First-principles data

| Compound | Symmetry | Case | Functional | Remark | Result | experiment |
|---|---|---|---|---|---|---|
| TiSn3S4Se4 | No. 8 | - | SCAN | doubtful: it includes the strain energy of another functional's geometry | formation energy -0.60 eV per atom | - |
| TaOsAuZn | No. 99 | pressurized to 8 GPa | DFT (PBE) | - | density of states within about 0.2 eV of the Fermi level 0.648 states/eV per atom; mean Fermi velocity 3.307 10⁵ m/s | - |
| wurtzite AlN | P63mc | - | DFT (PBE) | - | lowest optical phonon at the zone centre (negative if imaginary) 237.2 cm⁻¹; mean electronic relative permittivity 4.542; long-wavelength refractive index (mean over directions) 2.131; birefringence (extraordinary less ordinary index) 0.051 | electronic permittivity = 4.6, refractive index = 2.1 (wurtzite, at 555 nm, 300 K) |
| PbSi6C | No. 1 | - | PET-OMat-S (machine-learned potential) | - | formation energy 0.29 eV per atom | - |
| ordered Ge0.25Si0.75 | No. 156 | +2.4% (0001) biaxial strain | GLLB-SC | - | hole mass (harmonic mean over directions) 0.204 m_e | - |
| PbAs2S4 | No. 62 | pressurized to 6 GPa | DFT (PBE) | - | lattice constant a 8.684 Å; lattice constant b 3.676 Å; lattice constant c 17.73 Å; density 5.694 g/cm³; mean distance to the nearest neighbour 2.445 Å; shortest distance from As to its first shell of neighbours 2.289 Å | PbAs2S4 (Pnma): a = 7.89, b = 4.19, c = 19.62 Å (diffraction, on the paper's own axes); PbAs2S4 (sartorite, P21/c) at ambient pressure: density = 5.1 g/cm³ (directly measured, natural mineral) |
| CdZnSSe | No. 25 | +1% (010) biaxial strain | DFT (PBE) | doubtful | static dielectric constant 11.1 | - |
| AuIn2Sb2 | P-3m1 | - | SevenNet-l3i5 (machine-learned potential) | - | formation energy 0.08 eV per atom | - |
| trigonal Se | P3221 | +1.6% uniaxial strain along [11-20], other dimensions held | PBE+D3(BJ) | - | energy relative to the unstrained cell 0.654 meV/atom; uniaxial stress, positive in tension 0.559 GPa | - |
| InGa5P3As3 | No. 6 | uniaxially strained by -4.5% along [100] | MACE-MPA-0 (machine-learned potential) | - | energy relative to the unstrained cell 14.67 meV/atom; uniaxial stress, positive in tension -4.394 GPa | - |
| CuRh2O4 | Fd-3m | +1% biaxial strain in the (001) plane | r2SCAN meta-GGA | - | net magnetic moment 0.14 μB per atom | - |
| AuTe2I | No. 51 | +1.5% shear deformation between [010] and [100] | r2SCAN meta-GGA | - | energy relative to the unstrained cell 0.083 meV/atom; shear stress 0.053 GPa | - |